Computed values

* ordered Hf0.5Zr0.5NbO4 in No. 25: DFT-LDA (remark: doubtful) near-Fermi-level density of states (DOS, window half-width ≈ 0.4 eV) 0.516 states/eV per atom
* InNi2O6Sb in No. 146, +2% isotropic strain within the (0001) plane: GGA-PBEsol maximum spin magnetic moment on a single atom 1.399 μ_B, E(ε) − E(0) 7.611 meV atom⁻¹, half-trace of the in-plane stress tensor (compression negative) 5.551 GPa; vs lab value: unstrained InNi2O6Sb (trigonal corundum-related Ni3TeO6 type, R3): ordered moment 1.89 μB (for Ni, 1.7 K, neutron powder diffraction)
* In3AlGa2As6 in P31m: GGA-PBE softest optical mode frequency at q = 0 (negative if unstable) 47.76 cm⁻¹
* MoS8VW2 in No. 25, +2% [001] uniaxial strain: DFT-LDA calculated band gap Eg 0.00 eV